Crystal, Symmetry, Theory, Result, experimental value
BiInWO6 (bismuth indium tungsten oxide), P-31c, HSE06, calculated band gap 2.5 eV, -
ZrPd12In3, P4/mmm, r²SCAN, ⟨q_Bader⟩(Zr) 1.83 e; ⟨q_Bader⟩(Pd) -0.36 e; ⟨q_Bader⟩(In) 0.84 e, -
BaCuBr3 (barium copper bromide), P21/c, r²SCAN+rVV10, electric field gradient V_zz at Ba 5.54 ×10²¹ V/m²; asymmetry parameter η of the Ba EFG tensor 0.23; Ba NQCC (absolute value) 31.6 MHz; highest-frequency Ba NQR line 15.9 MHz; electric field gradient V_zz at Cu 4.10 ×10²¹ V/m²; asymmetry parameter η of the Cu EFG tensor 0.61, -
RbPbTaO4, P21/m, r²SCAN, electron effective mass m* 0.93 m₀, -
intermetallic Pd14AgBi, P4/mmm, r²SCAN, colour parameter L* 85; a* coordinate in CIELAB color space 1; color parameter b* 3; chroma in the CIE L*a*b* colour space 3, -
Y2ScZr3N6 (yttrium scandium zirconium nitride), C2/m, r²SCAN, number of 4d electrons per yttrium atom in filled states 1.6; DOS-weighted average of E − E_F over occupied Y 4d states -4.02 eV; number of 3d electrons per scandium atom in filled states 1.5; DOS-weighted average of E − E_F over occupied Sc 3d states -3.73 eV; number of 4d electrons per zirconium atom in filled states 2.3; DOS-weighted average of E − E_F over occupied Zr 4d states -4.26 eV, -
CoCrPaO6, P-1, r²SCAN+U, mean atoms-in-molecules (AIM) basin volume for Co 9.4 Å^3; mean atoms-in-molecules (AIM) basin volume for Cr 6.9 Å^3; mean atoms-in-molecules (AIM) basin volume for Pa 15.4 Å^3; mean atoms-in-molecules (AIM) basin volume for O 13.1 Å^3, -
ScCo4Sn6, I-42m, r²SCAN, DOS at the Fermi level 0.42 per eV per atom, -
La2CuHfS5 (lanthanum copper hafnium sulfide), Cmc21, r²SCAN, mean atoms-in-molecules (AIM) basin volume for La 20.5 Å^3; mean atoms-in-molecules (AIM) basin volume for Cu 12.5 Å^3; mean atoms-in-molecules (AIM) basin volume for Hf 13.0 Å^3; mean atoms-in-molecules (AIM) basin volume for S 24.5 Å^3, -
alpha-ZnP2O6, C2/c, r²SCAN, electric field gradient V_zz at Zn -2.47 ×10²¹ V/m²; asymmetry parameter η of the Zn EFG tensor 0.02; Zn NQCC (absolute value) 7.29 MHz; highest-frequency Zn NQR line 2.19 MHz; electric field gradient V_zz at P -7.43 ×10²¹ V/m²; asymmetry parameter η of the P EFG tensor 0.30, -
NbOF3, P212121, r²SCAN, modulus of elasticity in shear 28.4 GPa; E 66.9 GPa; Poisson's ratio (μ) 0.18; density 4.14 g/cm³; bulk modulus B 33.5 GPa; universal anisotropy 0.40, -
C8H8N2O2, P-1, r²SCAN+rVV10, cell volume per atom 9 Å3/atom, "volume = 9.05 Å³/atom (293 K, diffraction)"